Calculated properties

With HSE, we obtain for Zn3Hg4STe6 (#8) a theoretical band gap of 0.69 eV. Calculations on the (010) surface of TaNbMoP3 (Amm2) (8.1 Å film) with HSE yield a theoretical band gap of 0.00 eV. With HSE, we obtain for Ir3Rh2 (#139) a theoretical band gap of 0.00 eV. With HSE, we obtain for the (100) surface of CaAuZn3 (I4mm) (6.1 Å film) a theoretical band gap of 0.00 eV. Calculations on the (100) face of InGa2P3 (#5) (11.8 Å slab) with r²SCAN yield a theoretical band gap of 1.52 eV. With HSE, we obtain for double perovskite MgNd2TiO6 a theoretical band gap of 4.84 eV. Calculations on SrScAs (I4/mmm) with GGA-PBEsol yield a theoretical band gap of 0.00 eV. With GGA-PBEsol, we obtain for the (110) face of PaCl4 (#141) (8.8 Å slab) (remark: doubtful) a theoretical band gap of 0.00 eV. Calculations on the (001) face of V2Mo5 (#12) (13.6 Å slab) with HISS yield a theoretical band gap of 0.00 eV. Calculations on the (100) face of ScCoC2 (#129) (8.3 Å slab) with HISS yield a theoretical band gap of 0.00 eV. Calculations on the (110) face of CeAl (#63) (8.6 Å slab) with GGA-PBEsol yield a theoretical band gap of 0.00 eV. With PBEsol+DMFT, we obtain for the (110) face of ScCoPtGa (#216) (6.5 Å slab) a theoretical band gap of 0.00 eV. Calculations on the (010) face of LaPbO2Cl (#11) (8.2 Å slab) with SCAN yield a theoretical band gap of 3.25 eV. With HSE, we obtain for the (010) face of InGaS2Se (#8) (5.7 Å slab) a theoretical band gap of 2.72 eV. Calculations on the (101) face of Ti5NiGa4 (#123) (11.0 Å slab) with optB88-vdW yield a theoretical band gap of 0.00 eV. Calculations on a slab cut parallel to the (100) plane of Ti2WB2 (thickness ≈ 9 Å, indices referred to the ordered cell) with SG4 yield a theoretical band gap of 0.00 eV. With HSE, we obtain for the (001) face of orthorhombic antiperovskite Ba3GeO (7.4 Å slab) a theoretical band gap of 0.33 eV. In the lab, bulk Ba3GeO (orthorhombic inverse perovskite, Pnma) shows a band gap of 0.58 eV (ceramic, 300 K, diffuse reflectance). Calculations on a slab cut parallel to the (110) plane of CuAu5Sn4 (roughly 12 angstroms thick) with vdW-DF2 yield a theoretical band gap of 0.00 eV. With HISS, we obtain for Au9CuAg2 (#65) a theoretical band gap of 0.00 eV. Calculations on NaAuC2 (#123) with HSE yield a theoretical band gap of 2.02 eV. With WC, we obtain for a slab cut parallel to the (100) plane of Sc2Al3Ge2 (thickness ≈ 10 Å, indices referred to the ordered cell) a theoretical band gap of 0.00 eV. With LDA, we obtain for the (110) face of ZrPd2In (#123) (9.6 Å slab) a theoretical band gap of 0.00 eV. As measured, bulk ZrPd2In (Heusler, Fm-3m) has a band gap of 0 eV (a metal, no gap). With GGA-PBEsol, we obtain for Zr3Al2 (#136) a theoretical band gap of 0.00 eV. Measurements on it find a band gap of 0 eV (metallic, no gap). With LDA, we obtain for an atomically thin sheet of V2MnBr6 (#12) (layer count 2) (remark: not the ground state) a theoretical band gap of 0.00 eV. Calculations on CsLiTeCl6 (#149) with HSE yield a theoretical band gap of 3.94 eV. With r²SCAN, we obtain for FeCoGe4 (#65) a theoretical band gap of 0.00 eV. With WC, we obtain for Ti8In (#139) a theoretical band gap of 0.00 eV. With HSE, we obtain for the (100) surface of Mg3Ag3Zn2 (Immm) (8.3 Å film) a theoretical band gap of 0.00 eV. Calculations on HfCoPt2 (#139) with r²SCAN yield a theoretical band gap of 0.00 eV. Calculations on MgZrPt2 (#63) with HSE yield a theoretical band gap of 0.00 eV. Calculations on Ag8Ge (#12) with vdW-DF3-opt1 yield a theoretical band gap of 0.00 eV. With GGA-PBEsol, we obtain for the (001) surface of Ni2Cu13 (P-1) (13.9 Å film) a theoretical band gap of 0.00 eV.